mBJ gives O6SbTi2Tl (space group No. 38) (remark: doubtful) a hole mass (harmonic mean over directions) of 0.759 m_e. PBEsol gives As2BGa (space group No. 160) ((0001) biaxial strain, ε = -1.5%) a volume of 17.7 Å³/atom. PET-OMat-S (machine-learned potential) gives MnP-type PdSi (space group No. 62) a volume of 15.1 Å³/atom. In the lab, it shows a volume of 14.51 Å³/atom (diffraction). PET-OMat-S (machine-learned potential) predicts that Ni3Y (space group No. 221) has a lowest optical phonon at the zone centre (negative if imaginary) of 96.12 cm⁻¹. RPBE gives InGaAlSb3 (space group P1) (P1 order with 62% unlike pairs) (remark: doubtful: it includes the strain energy of another functional's geometry) an energy relative to the Cm order of 0.533 meV/atom. PET-OMAD-S (machine-learned potential) predicts that GeSi2N4 (space group Cc) (-0.5% biaxial strain in the (010) plane) has a volume of 10.1 Å³/atom. PBE predicts that 15R-SZn (space group No. 160) has a formation energy of -0.80 eV/atom. Measurements on SZn (zincblende, F-43m) find a formation enthalpy of -206 kJ/mol (298.15 K). PBEsol predicts that Fe4CoPdNi2 (space group Amm2) has a net magnetic moment of 1.70 μB/atom. PBEsol gives ordered SnTiS0.5Se3.5 (space group No. 156) a calculated band gap of 0.00 eV. PBE predicts that NbFeGa (space group Pnma) has a largest spin moment on one atom of 2.050 μB. MACE-MPA-0+D3(BJ) (machine-learned potential) gives LiNaO (space group P4/nmm) (-1.6% biaxial strain in the (001) plane) an energy relative to the unstrained cell of 2.108 meV/atom and a mean in-plane stress, positive in tension of -2.249 GPa. PBEsol predicts that ZrTiGe2 (space group Pmmn) has a density of states within about 0.4 eV of the Fermi level of 0.469 states/eV per atom.